* rhombohedral InAuSSe (R3m): SevenNet-l3i5 (machine-learned potential) (remark: without LO-TO splitting) top optical phonon 203 cm⁻¹
* ordered MoSe$_{1.75}$S$_{0.25}$, sheet, under an in-plane biaxial strain of +2%: PBEsol (remark: doubtful) electron affinity 4.04 eV
* orthorhombic ordered ZrTa$_{0.5}$Nb$_{0.5}$N$_2$ (Pmm2), ε$_{biax}$ = +2% in the (001) plane, all other strains zero: r2SCAN density of states within about 0.2 eV of the Fermi level 0.323 states/eV per atom, energy relative to the unstrained cell 19.23 meV/atom, mean in-plane stress, positive in tension 13.30 GPa
* trigonal MoVCSi (P3m1): LDA density of states within about 0.2 eV of the Fermi level 0.754 states/eV per atom, mean Fermi velocity 2.488 10⁵ m/s
* δ-Al$_3$Pd$_2$: PBEsol density of states within about 0.2 eV of the Fermi level 0.233 states/eV per atom, Drude plasma energy (mean over directions) 5.854 eV, Drude plasma energy (in the basal plane) 6.236 eV, Drude plasma energy (along c) 5.004 eV, resistivity times mean free path, ρλ (mean over directions) 14.04 10⁻¹⁶ Ω m², resistivity times mean free path, ρλ (in the basal plane) 12.51 10⁻¹⁶ Ω m²
* trigonal MoHfCN (P3m1): PET-OMAD-S (machine-learned potential) bulk modulus 290 GPa
* SiGe (Imm2), +2% biaxial strain in the (001) plane: PBE (remark: without LO-TO splitting) top optical phonon 446 cm⁻¹ [experimental value: Si0.5Ge0.5 (diamond-type random alloy, Fd-3m): highest zone-centre phonon 490 cm⁻¹ (film, 300 K, Raman scattering)]
* CuInTe2 (R-3m): PET-MAD-S 1.6 (machine-learned potential) elastic constant C44 26.63 GPa, Poisson's ratio (Hill average) 0.351, longitudinal speed of sound in a polycrystal 3.368 km/s, transverse speed of sound in a polycrystal 1.613 km/s, elastic Debye temperature 185.2 K [experimental value: CuInTe2 (I-42d): longitudinal speed of sound 3.52 km/s (at room temperature, by ultrasonic pulse-echo, on a polycrystal), transverse speed of sound 1.85 km/s (at room temperature, by ultrasonic pulse-echo, on a polycrystal), Debye temperature 191.4 K (low-temperature limit); CuInTe2 (I-42d): Poisson's ratio 0.313]